Simulation summary

Cd3Te7Zn4 (R3m) by BLYP (remark: doubtful: it includes the strain energy of another functional's geometry) → formation energy from the elements -0.46 eV atom⁻¹
Ag2AlS4Tl (I-4) by MACE-MPA-0+D3(BJ) (machine-learned potential) → formation energy from the elements -0.50 eV atom⁻¹
AgBCdHgSe4 (I-4) by revTPSS (remark: doubtful: it includes the strain energy of another functional's geometry) → formation energy from the elements -0.16 eV atom⁻¹
NiSe6Ta2 (C2/m) by rVV10 → formation energy from the elements -0.59 eV atom⁻¹
cubic AgBiCs2I6 by DFT-r2SCAN → formation energy from the elements -1.15 eV atom⁻¹
Sr3Au2Ge2 (C2/m) by PET-OMAD-S (machine-learned potential) → formation energy from the elements -0.66 eV atom⁻¹
F5Rb2Ti (Immm) by optB88-vdW (remark: doubtful: it includes the strain energy of another functional's geometry) → formation energy from the elements -3.44 eV atom⁻¹
BiSbP2Te6 (Cm) by r2SCAN+D3(BJ) → formation energy from the elements 0.02 eV atom⁻¹
Cd4S2SeTe (I-4) by revTPSS (remark: doubtful: it includes the strain energy of another functional's geometry) → formation energy from the elements -0.50 eV atom⁻¹
Ca4BiTe2I (I4/mmm) by DFT-r2SCAN → formation energy from the elements -1.67 eV atom⁻¹
Ga2Ni2Sr (P4/nmm) by DFT-HSE06 (remark: doubtful: it includes the strain energy of another functional's geometry) → formation energy from the elements -0.38 eV atom⁻¹
Mg6NSi2 (Fm-3m) by DFT-PBEsol → formation energy from the elements -0.26 eV atom⁻¹
AuCa4N2Sn (Amm2) by DFT-PBEsol → formation energy from the elements -0.82 eV atom⁻¹
Pd2Au5Ag2 (C2/m) by SCAN+rVV10 (remark: doubtful: it includes the strain energy of another functional's geometry) → formation energy from the elements -0.11 eV atom⁻¹
BaCaSb (P4/nmm) by r2SCAN+SOC → formation energy from the elements -1.01 eV atom⁻¹
Bi2CaIn2Sn (Pmc21) by DFT-HSE06 (remark: doubtful: it includes the strain energy of another functional's geometry) → formation energy from the elements -0.21 eV atom⁻¹
Mg5Rh6Te (Cmmm) by PET-OMat-S (machine-learned potential) → formation energy from the elements -0.51 eV atom⁻¹
Bi2GaIn8 (Immm) by DFT-PBEsol → formation energy from the elements 0.03 eV atom⁻¹
ordered Hf0.75Zr0.25S2 (R-3m) by rev-vdW-DF2 → formation energy from the elements -1.72 eV atom⁻¹
MoWCo4Ni2 (Cmmm) by r2SCAN+rVV10 → formation energy from the elements 0.11 eV atom⁻¹
ordered Cd0.5Hg0.5S (P3m1) by PET-OMat-S (machine-learned potential) → formation energy from the elements -0.38 eV atom⁻¹
cubic Nb3Sn by DFT-HSE06 (remark: doubtful: it includes the strain energy of another functional's geometry) → formation energy from the elements -0.28 eV atom⁻¹; vs measured: NbSn0.3333 (alloy, Pm-3n): formation enthalpy = -21.59 kJ/mol, or -0.1678 eV/atom (298 K, Knudsen effusion mass spectrometry at high temperature)
Mg2Ga (R32) by DFT-PBEsol → formation energy from the elements -0.07 eV atom⁻¹; vs measured: Mg2Ga (P-62c): formation enthalpy = -35.1 kJ/mol (referred to solid Mg and solid Ga)
HfO8SiTi2 (Imm2) by LAK (remark: doubtful: it includes the strain energy of another functional's geometry) → formation energy from the elements -3.30 eV atom⁻¹